DFT results

compound, space group, theory, atomic volume [Å³ per atom], measured
AuInTe2, #1, hybrid DFT (HSE06), 33.3, -
fcc gold, -, EAM (force field), 16.9, "volume = 16.88 Å³/atom (293 K, diffraction)"
BiPTe2IBr, Pm, rVV10, 33.8, -
Si2ZrTiO8, Imm2, hybrid DFT (HSE06), 9.6, -